Simulation summary

formula & symmetry & system & functional & remark & result & experimental value \\
\hline
chalcopyrite MgSiP2 & I-42d & -2% uniaxial strain along [110] & r2SCAN meta-GGA & - & lowest zone-center optical phonon frequency (negative if imaginary) 128.8 cm-1; mean electronic dielectric constant ε∞ 7.710; long-wavelength refractive index n∞ averaged over polarisation directions 2.777 & unstrained MgSiP2 (I-42d): electronic permittivity 7.622 (single crystal, along c, ellipsometry) \\
TiNbSi4 & #2 & - & r2SCAN meta-GGA & - & Ti–neighbour distance averaged over the 10 closest atoms 2.677 Å & - \\
Ti3HfCN3 & #99 & - & MACE-MPA-0 (machine-learned potential) & - & E_f -1.6 eV/atom & - \\
Cu2InGaS4 & #82 & - & r2SCAN meta-GGA & without LO-TO splitting & highest-frequency Γ mode without LO–TO splitting 396 cm-1 & - \\
InAlN2 & #156 & +1% uniaxial deformation along [0001] & DFT (PBEsol) & - & volume per atom 13 Å^3/atom & - \\
Ca3As2P & #189 & -1.5% uniaxial deformation along [0001] & DFT (PBEsol) & - & lowest zone-center optical phonon frequency (negative if imaginary) 93.72 cm-1 & - \\
Hg2SSe & I-42d & - & r2SCAN+D3(BJ) & - & E_f -0.3 eV/atom & - \\
ZrNbAs2 & #187 & - & HSE06 hybrid DFT & - & E_f -0.9 eV/atom & - \\
LiCuGa2Se2S2 & #5 & (010) biaxial strain, ε = -2.4% & r2SCAN meta-GGA & without LO-TO splitting & highest-frequency Γ mode without LO–TO splitting 426 cm-1 & - \\
Ba2GeI6 & #166 & - & optB88-vdW & - & lowest zone-center optical phonon frequency (negative if imaginary) 19.88 cm-1 & - \\
cesium bisulfide & #11 & - & AM05 & - & volume per atom 32 Å^3/atom & - \\
Rb3WO3F3 & #146 & sheared by +3% between the [1-100] and [11-20] axes & HSE06 hybrid DFT & - & theoretical direct band gap 6.163 eV & - \\
Ga4SnSb2Te & #121 & at 4 GPa & r2SCAN meta-GGA & - & volume change -6.759 % & - \\
RhSn2 & Fm-3m & +2% biaxial strain in the (001) plane, other dimensions held & HSE06 hybrid DFT & without LO-TO splitting & highest-frequency Γ mode without LO–TO splitting 149 cm-1 & - \\
K3BP2 & #15 & - & WC & - & E_f -0.4 eV/atom & - \\
MgHg3S4 & #215 & - & DFT-LDA & doubtful: the gap is so narrow that the bands may be inverted & hole conductivity effective mass (directional harmonic mean) 0.124 m0 & - \\
AgInSe & #63 & - & DFT (PBEsol) & - & theoretical electronic band gap 0.0 eV & - \\
Au2AgBi3In2 & #21 & - & SevenNet-l3i5 (machine-learned potential) & doubtful: it relaxed to a cell whose proportions differ from the given one's by over 8% & lowest zone-center optical phonon frequency (negative if imaginary) -28.40 cm-1 & - \\
MnSi4 & Im-3m & - & DFT (PBEsol) & - & theoretical electronic band gap 0.0 eV & - \\
Ti4Cr & I4/m & - & vdW-DF-C09 & doubtful: it includes the strain energy of another functional's geometry & E_f 0.0 eV/atom & - \\
Ti3WAl4 & #12 & - & PET-OMAD-S (machine-learned potential) & without LO-TO splitting & highest-frequency Γ mode without LO–TO splitting 350 cm-1 & - \\
InGa2AlAs4 & #25 & keeping the InGa2AlP4 lattice & rVV10 & - & theoretical electronic band gap 1.0 eV & - \\
Zn2CuAl & #65 & - & PET-OMat-S (machine-learned potential) & - & E_f 0.0 eV/atom & - \\
NbWIrO9 & #156 & - & PET-OMat-S (machine-learned potential) & without LO-TO splitting & highest-frequency Γ mode without LO–TO splitting 960 cm-1 & - \\
InGa3N4 & #160 & - & HLE17 & - & theoretical electronic band gap 1.0 eV & InGa3N4 (alloy, P63mc): band gap 2.55 eV (film, 105 nm, 295 K, optical transmission) \\
HfTiSi2S8 & #119 & -2.25% strain along the [100] axis, no transverse cell relaxation & DFT (PBEsol) & doubtful & static relative permittivity 18 & - \\
InGaAlN3 & #8 & (010) biaxial strain, ε = -0.8% & SevenNet-0 (machine-learned potential) & - & volume per atom 12 Å^3/atom & - \\
RbIrSe2 & #166 & - & r2SCAN+rVV10 & - & E_f -0.7 eV/atom & - \\
AgCuZn2 & #59 & - & HSE06 hybrid DFT & doubtful: it relaxed to a cell whose proportions differ from the given one's by over 8% & theoretical electronic band gap 0.0 eV & - \\
Ca2C3 & Pnnm & - & r2SCAN meta-GGA & - & mean electronic dielectric constant ε∞ 5.592; long-wavelength refractive index n∞ averaged over polarisation directions 2.365 & - \\
Zr2CoSi2 & #12 & - & DFT (PBEsol) & - & volume per atom 16 Å^3/atom & - \\
Cu2GaBTe4 & #82 & +0.5% uniaxial deformation along [100] & r2SCAN meta-GGA & doubtful & static relative permittivity 13 & - \\